Computed values

1. Fe2Ni4GeSi [P4/mmm], ε_biax = +2% in the (001) plane: LDA a 3.571 Å, lattice parameter c 6.737 Å, calculated density 8.646 g/cm^3, mean nearest-neighbour distance 2.439 Å, minimum distance from Fe to its nearest neighbors 2.424 Å, longest Fe bond length in the first coordination shell 2.525 Å
2. Hf3Al3C5 [P63/mmc], ε_biax = +1% in the (0001) plane: PBE a 3.362 Å, lattice parameter c 27.35 Å, calculated density 8.395 g/cm^3, mean nearest-neighbour distance 2.144 Å, minimum distance from Hf to its nearest neighbors 2.293 Å, longest Hf bond length in the first coordination shell 2.479 Å
3. IrCo [P63/mmc]: PBE (remark: not the ground state) a 2.668 Å, lattice parameter c 8.390 Å, calculated density 16.13 g/cm^3, mean nearest-neighbour distance 2.602 Å, minimum distance from Ir to its nearest neighbors 2.602 Å, longest Ir bond length in the first coordination shell 2.668 Å
4. oldhamite (calcium sulfide): PBE a 5.717 Å, calculated density 2.564 g/cm^3, mean nearest-neighbour distance 2.859 Å, minimum distance from Ca to its nearest neighbors 2.859 Å, longest Ca bond length in the first coordination shell 2.859 Å; vs observed: a = 5.69 Å (cubic), density = 2.59 g/cm³ (oldhamite, cubic)
5. InGa3As3Sb [Cm]: r2SCAN a 13.82 Å, lattice parameter b 4.172 Å, lattice parameter c 7.233 Å, calculated density 5.418 g/cm^3, mean nearest-neighbour distance 2.503 Å, lattice parameter β (conventional cell) 99.79 deg
6. CsCuCl3 [P63/mmc]: PBEsol a 7.041 Å, lattice parameter c 5.856 Å, calculated density 4.000 g/cm^3, mean nearest-neighbour distance 2.633 Å; vs observed: a = 7.245, c = 6.15 Å (α, hexagonal perovskite, 466 K)
7. rock salt hafnium nitride, pressure: 1.5 GPa: PBEsol a 4.489 Å, calculated density 14.13 g/cm^3, mean nearest-neighbour distance 2.245 Å, minimum distance from N to its nearest neighbors 2.245 Å, longest N bond length in the first coordination shell 2.245 Å, relative change in volume ΔV/V0 -0.515 %; vs observed: HfN (cubic, Fm-3m) at ambient pressure: density = 13.94 g/cm³ (theoretical (X-ray) density); HfN (fcc, Fm-3m) at ambient pressure: a = 4.518 Å
8. GeSi5N8 [I-4]: PBE a 6.536 Å, lattice parameter c 6.585 Å, calculated density 3.838 g/cm^3, mean nearest-neighbour distance 1.758 Å, minimum distance from Si to its nearest neighbors 1.740 Å, longest Si bond length in the first coordination shell 1.772 Å
9. defect chalcopyrite CdGa2Se4 [I-4], -1.5% biaxial strain in the (001) plane: PBE a 5.781 Å, lattice parameter c 11.16 Å, calculated density 5.057 g/cm^3, mean nearest-neighbour distance 2.484 Å, minimum distance from Cd to its nearest neighbors 2.673 Å, longest Cd bond length in the first coordination shell 2.673 Å; vs observed: unstrained CdGa2Se4 (I-4): a = 5.743, c = 10.756 Å (structure refinement); unstrained CdGa2Se4 (defect chalcopyrite, I-4): density = 5.32 g/cm³
10. HfZrTi2O8 [I-4], -1.2% biaxial strain in the (001) plane: PBE a 4.927 Å, lattice parameter c 10.63 Å, calculated density 6.350 g/cm^3, mean nearest-neighbour distance 1.897 Å, minimum distance from O to its nearest neighbors 1.849 Å, longest O bond length in the first coordination shell 1.852 Å
11. Tl6SiGeF14 [Cmmm], -1.2% biaxial strain in the (100) plane: r2SCAN a 11.29 Å, lattice parameter b 11.04 Å, lattice parameter c 5.835 Å, calculated density 7.277 g/cm^3, mean nearest-neighbour distance 2.133 Å, minimum distance from Si to its nearest neighbors 1.696 Å
12. Sc2TiSiO7 [Cm], +0.5% uniaxial strain along [100]: PBEsol a 6.434 Å, lattice parameter b 8.648 Å, lattice parameter c 4.946 Å, calculated density 3.425 g/cm^3, mean nearest-neighbour distance 1.779 Å, minimum distance from Si to its nearest neighbors 1.631 Å
13. ScIn2AlO6 [R3], -1.2% biaxial strain in the (0001) plane: PBEsol a 5.212 Å, lattice parameter c 14.21 Å, calculated density 5.923 g/cm^3, mean nearest-neighbour distance 1.979 Å, minimum distance from In to its nearest neighbors 2.091 Å, longest In bond length in the first coordination shell 2.266 Å
14. bixbyite lanthanum oxide: PBE a 11.42 Å, calculated density 5.814 g/cm^3, mean nearest-neighbour distance 2.430 Å, d_min(La–any atom) 2.427 Å; vs observed: a = 11.36 Å (cubic), density = 5.898 g/cm³ (cubic)
15. HgMn3Te4 [P-3m1], spins ferromagnetic: PBE a 4.091 Å, lattice parameter c 14.46 Å, calculated density 6.940 g/cm^3, mean nearest-neighbour distance 2.868 Å
16. NdGa3 [Pm-3m]: PBEsol a 4.257 Å, calculated density 7.608 g/cm^3, mean nearest-neighbour distance 3.010 Å, minimum distance from Ga to its nearest neighbors 3.010 Å, longest Ga bond length in the first coordination shell 3.010 Å
17. TiTa2IrCo8 [Cm], ε_biax = -2% in the (001) plane: PBE a 8.763 Å, lattice parameter b 5.093 Å, lattice parameter c 6.385 Å, calculated density 12.51 g/cm^3, mean nearest-neighbour distance 2.511 Å, minimum distance from Ta to its nearest neighbors 2.507 Å
18. Co2NiCu [P-6m2]: PBE a 2.497 Å, lattice parameter c 8.274 Å, calculated density 8.926 g/cm^3, mean nearest-neighbour distance 2.477 Å
19. CuFeI4 [Cm]: rev-vdW-DF2 a 7.076 Å, lattice parameter b 3.858 Å, lattice parameter c 13.22 Å, calculated density 5.782 g/cm^3, mean nearest-neighbour distance 2.721 Å, lattice parameter β (conventional cell) 93.75 deg
20. spinel tricobalt tetrasulfide: PBE a 9.308 Å, calculated density 5.025 g/cm^3, mean nearest-neighbour distance 2.170 Å, minimum distance from S to its nearest neighbors 2.133 Å, longest S bond length in the first coordination shell 2.261 Å; vs observed: a = 9.42 Å (H1_1 (spinel type), diffraction), density = 4.8 g/cm³ (linnaeite)
21. Hf2ZrTi2N5 [Imm2], +2% biaxial strain in the (001) plane: PBEsol a 3.172 Å, lattice parameter b 4.504 Å, lattice parameter c 15.36 Å, calculated density 9.294 g/cm^3, mean nearest-neighbour distance 2.181 Å, minimum distance from Hf to its nearest neighbors 2.190 Å
22. TiSTe, nanosheet: PBEsol a 3.413 Å, lattice parameter b 6.087 Å, mean nearest-neighbour distance 2.516 Å, distance between the outermost atomic planes 3.770 Å, minimum distance from Ti to its nearest neighbors 2.403 Å, longest Ti bond length in the first coordination shell 2.406 Å
23. W2MoCrN4 [Cm]: PBE (remark: doubtful) a 12.24 Å, lattice parameter b 2.831 Å, lattice parameter c 4.910 Å, calculated density 12.17 g/cm^3, mean nearest-neighbour distance 2.109 Å, lattice parameter β (conventional cell) 113.5 deg
24. CdZn4Se5 [I-4m2], ε_biax = +1.2% in the (001) plane: PBE a 4.161 Å, lattice parameter c 28.87 Å, calculated density 5.108 g/cm^3, mean nearest-neighbour distance 2.516 Å, minimum distance from Cd to its nearest neighbors 2.664 Å, longest Cd bond length in the first coordination shell 2.664 Å